Within r²SCAN, Fe₅CoPd₂ (R3̄m) is found to have a formation enthalpy of -0.01 eV/atom.
LiLuO₂ (P3m1) was studied in r²SCAN, where its volume per atom equals 12.5 Å³ per atom.
Within r²SCAN, YFe₃ (R3̄m) is found to have a volume per atom of 15.8 Å³ per atom.
Na₅Ag₂Cl₇ (R3̄m) was studied in r2SCAN+rVV10, where its volume per atom equals 21.4 Å³ per atom.
Within r2SCANh, Lu₃BeSiAsS₆ (P6₃) is found to have a volume per atom of 20.2 Å³ per atom.
Co₂TeSeBr₂ (Pmm2) was studied in r2SCAN+rVV10, where its site magnetic moment (max.) equals 0.57 μB, its saturation magnetic polarisation J_s equals 0.00 T, its modulus of the electron spin polarization P(E_F) equals 0.0 % and its energy of the lowest non-ferromagnetic order relative to the ferromagnetic state equals -12 meV per magnetic atom.
Within r2SCAN+U, Sc₂V₅O₈ (C222) is found to have a formation enthalpy of -2.69 eV/atom.
silver bismuth telluride (AgBiTe₂) (Fd3̄m) was studied in r²SCAN, where its magnetic moment per atom equals 0.00 Bohr magnetons per atom.
Within r²SCAN, U5Ir3C (P63/mcm) is found to have a calculated band gap E_g of 0.00 eV.
Within HSE, Rb2Sr2NF3 (R-3m) is found to have a calculated band gap E_g of 1.99 eV.
Within PBE0, lithium fluoroborate (LiBF₄) (Pmn2₁) is found to have a volume per atom of 10.2 Å³ per atom. As measured, LiBF4 (P3121) has a volume of 12.67 Å³/atom (200 K, diffraction).
Within r2SCAN+rVV10, BeHPO₄·2H₂O (P1) is found to have a formation enthalpy of -1.75 eV/atom.
ordered Ge₀.₅Si₀.₅O₂ (I4̄) was studied in HSE, where its calculated band gap E_g equals 6.78 eV.
Ba₂Co₂O₅ (Cc) was studied in r²SCAN, where its ρ equals 5.97 g/cm3 and its atomization energy per atom equals 5.14 eV/atom.
Within HSE, SnReF₈ (P4/mmm) is found to have a calculated E_g^dir of 2.81 eV and a ρ of 5.64 g/cm3.
Within r2SCAN+rVV10, La₂FeGaN₄ (C2) is found to have a ρ of 6.70 g/cm3, a signed distance to the hull of all other phases (positive above) of 203 meV atom⁻¹ and an atomization energy per atom of 5.37 eV/atom.
FeCrO(PO₄) (C2/c) (transition: Néel) was studied in r2SCAN+U fit to orders, where its Curie-Weiss temperature from energy mapping equals 8 K, its spin-wave bandwidth (total-energy mapping method) equals 32 meV and its spin-wave velocity (total-energy mapping) equals 4.1 km/s.
Within r2SCAN+rVV10, VIBr₂ (C2/c) is found to have a magnetic moment per atom of 0.50 Bohr magnetons per atom.
Within r²SCAN, Ca₅(O₂)₄Cl₂ (C2) is found to have a volume per atom of 15.4 Å³ per atom.
Within r2SCAN+U, manganese trifluoride (MnF₃) (I4₁/a) is found to have a ρ of 2.65 g/cm3 and a signed distance to the hull of all other phases (positive above) of 20 meV atom⁻¹. In experiments on MnF3 (triclinic, distorted rhombohedral, P-1), the density is 3.66 g/cm³ (powder, X-ray diffraction).
Within r²SCAN, NaAuF₂ (R3̄m) is found to have a formation enthalpy of -1.89 eV/atom.
MgCr₂Te₄ (Fd3̄m) was studied in r²SCAN, where its formation enthalpy equals -0.62 eV/atom.
GaCrSe3 (P-3m1) was studied in r2SCAN+rVV10 (remark: the magnetic order is undecided), where its site magnetic moment (max.) equals 2.95 μB, its saturation magnetic polarisation J_s equals 0.31 T and its energy of the lowest non-ferromagnetic order relative to the ferromagnetic state equals 0.0 meV per magnetic atom.
Be₇BP₃ (Amm2) was studied in r²SCAN, where its formation enthalpy equals -0.22 eV/atom.
ordered Cs₀.₂Li₀.₈Cl (F4̄3m) was studied in GGA-PBE, where its magnetic moment per atom equals 0.00 Bohr magnetons per atom.
Within HSE, KScV₃O₅ (Pm) is found to have a calculated E_g^dir of 2.63 eV and a ρ of 4.62 g/cm3.
manganese germanium diphosphide (MnGeP₂) (I4̄2d) was studied in GGA-PBE, where its calculated band gap E_g equals 0.41 eV.
Within GGA-PBE, cesium hexafluorogermanate (Cs₂GeF₆) (Fm3̄m) is found to have a formation enthalpy of -2.77 eV/atom.
Sn₂C₈(P₂O₇) (P3̄) was studied in r2SCAN+rVV10, where its magnetic moment per atom equals 0.00 Bohr magnetons per atom.
V₃BrCl₅ (P31m) was studied in r²SCAN, where its site magnetic moment (max.) equals 2.45 μB, its saturation magnetic polarisation J_s equals 0.00 T and its energy of the lowest non-ferromagnetic order relative to the ferromagnetic state equals -42 meV per magnetic atom.
NiFeOF₃ (Pmn2₁) was studied in r2SCAN+U, where its site magnetic moment (max.) equals 3.86 μB, its saturation magnetic polarisation J_s equals 0.00 T and its energy of the lowest non-ferromagnetic order relative to the ferromagnetic state equals -113 meV per magnetic atom.
Within r²SCAN, aluminium oxybromide (AlOBr) (Pmmn) is found to have a magnetic moment per atom of 0.00 Bohr magnetons per atom.